Simulation summary

Formula, Space group, measured, Theory, Bulk modulus [GPa]
Ta10Ge3Si3, Fmm2, -, PET-OMat-S (machine-learned potential), 202
GaPO4, I-4, -, PET-OMAD-S (machine-learned potential), 25
In2GaPAs2, Imm2, -, PET-OMat-S (machine-learned potential), 54
Mg4TiSnO8, F-43m, -, GGA-PBEsol, 156
LaY2LuO6, Pm, -, GGA-PBEsol, 141
W, Im-3m, bulk modulus 323 GPa (bcc), GGA-PBE, 313
cubic IrMoSi, "F-43m, cubic", -, GGA-PBEsol, 237
tetragonal CoNiRu, "I4mm, tetragonal", -, MACE-MPA-0 (machine-learned potential), 227
SnGe2TiO8, Cmm2, -, rigid-ion Morse (force field), 249
tetragonal Ba3O9TaTi2, "P4/mmm, tetragonal", -, SevenNet-l3i5 (machine-learned potential), 138
orthorhombic ordered Mg0.5Cd0.5S0.5Se0.5, "Pmm2, orthorhombic", -, GGA-PBE, 50
FeCo2CSn, P4/mmm, -, MACE-MPA-0 (machine-learned potential), 220
AlB3N3P, Pmm2, -, PBE+D3(BJ), 104
tetragonal Ga2NP, "P-4m2, tetragonal", -, PET-MAD-S 1.6 (machine-learned potential), 123
trigonal AlAs4In2Sb, "P3m1, trigonal", -, PET-OMat-S (machine-learned potential), 44
GaAl2As3, Cc, -, GGA-PBEsol, 71
SnGeSe2, P4/mmm, -, PET-OMAD-S (machine-learned potential), 63
hexagonal GeO2, -, "bulk modulus 39.2 GPa (single crystal, high-pressure single-crystal X-ray diffraction)", GGA-PBEsol, 37
rhombohedral BiKO2, "R-3m, rhombohedral", -, MACE-MPA-0 (machine-learned potential), 67
trigonal CaF6InLi, "P-31c, trigonal", -, PET-MAD-S 1.6 (machine-learned potential), 62
Cu, Fm-3m, "bulk modulus 137 GPa (fcc, 298 K)", AM05, 173
tetragonal BiO2ScTe, "I4mm, tetragonal", -, MACE-MPA-0 (machine-learned potential), 79
rhombohedral ordered RuGe0.25Si0.75, "R3, rhombohedral", -, GGA-PBEsol, 221
tetragonal AgLaPb5, "P4/mmm, tetragonal", -, PET-OMAD-S (machine-learned potential), 45